Computed values

| Compound | Symmetry | System | Theory | Remark | Result | lab value |
|---|---|---|---|---|---|---|
| Ni3Sn | Pmmn | - | LDA | doubtful | mean density of states in a window of roughly ±0.2 eV centred on E$_{F}$ 0.617 states/eV per atom | - |
| AuTlAsCl | #156 | under 2 GPa pressure | r²SCAN | - | mean density of states in a window of roughly ±0.2 eV centred on E$_{F}$ 0.609 states/eV per atom | - |
| TiSnS$_{4}$ | #156 | (0001) biaxial strain, ε = -2% | MACE-MPA-0+D3(BJ) (machine-learned potential) | - | volume 20 Å^3/atom | - |
| Cr2VO5 | Cmcm | - | PBE+U | - | E$_{form}$ -2.4 eV atom⁻¹ | - |
| zinc blende Si$_{0.5}$Ge$_{0.5}$ | - | - | HSEsol | - | calculated band-gap energy 1.1 eV | Si0.5Ge0.5 (alloy, amorphous): optical gap = 1.43 eV (film, hydrogenated a-Si,Ge:H, about 50 at.% Ge, magnetron sputtered, Tauc plot) |
| In5P4Sb | R3m | +2% biaxial strain in the (11-20) plane, other dimensions held | vdW-DF-cx | - | calculated band-gap energy 0.0 eV | - |
| indium (In) | #139 | - | rSCAN | - | mean density of states in a window of roughly ±0.2 eV centred on E$_{F}$ 0.442 states/eV per atom; avg. Fermi velocity v$_{F}$ 15.22 10⁵ m/s | - |
| magnesium silicon nitride (MgSiN$_{2}$) | #160 | - | PBE+D3 | without LO-TO splitting | top zone-centre optical mode 1043 cm⁻¹ | MgSiN2 (wurtzite-derived orthorhombic, Pna21): highest zone-centre phonon = 1026 cm⁻¹ (powder, Raman) |
| CuAu-ordered GaAlAs2 | P-4m2 | -1% uniaxial strain along [001] | PET-OMat-S (machine-learned potential) | - | ΔE vs. the undeformed cell 0.569 meV/atom; uniaxial stress (tension positive) -0.731 GPa | - |
| InGa$_{2}$N$_{2}$As | #156 | - | PET-OMat-S (machine-learned potential) | - | C44 34.39 GPa; ν$_{VRH}$ 0.315; empirically predicted hardness H$_{V}$ 6.004 GPa; longitudinal sound velocity v$_{l}$ (polycrystalline) 5.007 km/s; polycrystalline shear wave velocity 2.602 km/s; Debye temperature (elastic) 338.3 K | - |
| ordered Sn$_{0.0625}$Ge$_{0.0625}$Si$_{0.875}$ | #115 | - | TPSS | - | hole conductivity effective mass (directional harmonic mean) 0.219 m_0 | - |
| GST124 (GeSb$_{2}$Te$_{4}$) | #119 | - | GGA-PBE | - | volume 32 Å^3/atom | - |
| scheelite strontium tungstate | - | +3.6% uniaxial strain parallel to [001] | GGA-PBEsol | - | lowest ω$_{opt}$(Γ) (< 0 if imaginary) 63.22 cm⁻¹; ε$_{∞}$ (isotropic average) 3.579; zero-frequency electronic refractive index (directional average) 1.892; extraordinary minus ordinary refractive index 0.019 | unstrained SrWO4 (I41/a): refractive index = 1.8618 (at 589 nm, in the basal plane) |
| Ni$_{5}$CuSe$_{6}$ | #148 | - | MACE-MPA-0 (machine-learned potential) | without LO-TO splitting | top zone-centre optical mode 183 cm⁻¹ | - |
| GeSi2 | Imma | - | PET-OMat-S (machine-learned potential) | without LO-TO splitting | top zone-centre optical mode 489 cm⁻¹ | - |
| VSe2 | - | sheet, on the lattice of VS2 | GGA-PBEsol | - | average nearest-neighbor distance 2.441 Å; thickness t measured between outermost atomic centres 3.284 Å; avg. NN distance at the Se site (3 neighbors) 2.441 Å | - |